When unstrained Be12V (I4/mmm) is measured, the band gap is 0 eV (a metal, no gap).
Q: What does GGA-PBEsol give for Be12V (I4/mmm) (+1% biaxial strain in (001), no Poisson relaxation)?
A: The calculated band-gap energy is 0.0 eV.

Task: estimate the LDA result for TaNbC2 (P-6) (biaxially strained by -1.6% in the (0001) plane).
Answer: calculated band-gap energy 0.0 eV

Q: What does HSE06@PBE give for W3MoSe6Te2 (P3m1)?
A: The calculated band-gap energy is 1.0 eV.

Q: What does HSE06 give for Hf2S3Se (P3m1) (biaxially strained by +1.5% in the (0001) plane)?
A: The calculated band-gap energy is 1.5 eV.

When ZnTe (P63mc) is measured, the band gap is 2.3 eV (nanostructure, micro-photoluminescence of single nanowires at room temperature).
Q: What does GGA-PBEsol give for wurtzite ZnTe?
A: The calculated band-gap energy is 1.3 eV.

Q: What does GGA-PBEsol give for Ga3As2Sb (P2/m)?
A: The calculated band-gap energy is 0.0 eV.

In experiments on CuBr (F-43m), the band gap is 3.05 eV (zinc blende, 298 K).
Q: What does GGA-PBEsol give for gamma-CuBr (F-43m)?
A: The calculated band-gap energy is 0.4 eV.

Q: What does LDA give for Li6CdCl8 (Fm-3m)?
A: The calculated band-gap energy is 3.8 eV.

Task: estimate the PBEsol+U result for EuOs4Sb12 (Im-3).
Answer: calculated band-gap energy 0.0 eV

Task: estimate the GGA-PBE result for HfW2MoO8 (P2/m).
Answer: calculated band-gap energy 0.0 eV

Q: What does rev-vdW-DF2 give for YAlN2 (C2/m)?
A: The calculated band-gap energy is 1.9 eV.

Task: estimate the r²SCAN result for Mg4S3Te (Pm) ([010] axis strained uniaxially by +0.75%).
Answer: calculated band-gap energy 2.7 eV

As measured, unstrained TiO2 (phase not stated) has a band gap of 3.2 eV (pure).
Q: What does GGA-PBE give for TiO2 (I4_1/amd) (fixed HfO2 cell)?
A: The calculated band-gap energy is 1.8 eV.

Task: estimate the SCAN result for BaMg2P2 (P-3m1).
Answer: calculated band-gap energy 1.5 eV

Task: estimate the GGA-PBE result for BaSrHf2O6 (P4/mmm) (+1% uniaxial strain along [001]).
Answer: calculated band-gap energy 3.6 eV

Q: What does GGA-PBEsol give for ScCu3Se3 (R-3)?
A: The calculated band-gap energy is 0.7 eV.

Q: What does PBE0 give for BaK2S2 (P-3m1)?
A: The calculated band-gap energy is 4.5 eV.

Q: What does r2SCAN+D3(BJ) give for InGaAlSb3 (P3m1) (remark: doubtful: so small a gap may close between the k-points)?
A: The calculated band-gap energy is 0.1 eV.

Task: estimate the AM05 result for CdHgZn2S4 (P3m1) (biaxially strained by +1% in the (10-10) plane).
Answer: calculated band-gap energy 0.7 eV

Task: estimate the PBE+U result for LaLuV2O8 (I-4m2).
Answer: calculated band-gap energy 3.2 eV

Task: estimate the RPBE+D3 result for HAsS3 (R-3).
Answer: calculated band-gap energy 0.0 eV

Task: estimate the GGA-PBE result for Cs4PbBr6 (R-3c) (on the lattice of Cs4PbI6).
Answer: calculated band-gap energy 3.7 eV

Q: What does mBJ give for LuInO3 (Pnma)?
A: The calculated band-gap energy is 4.3 eV.

Q: What does GGA-PBE give for KCdCl3 (Pm-3m)?
A: The calculated band-gap energy is 1.8 eV.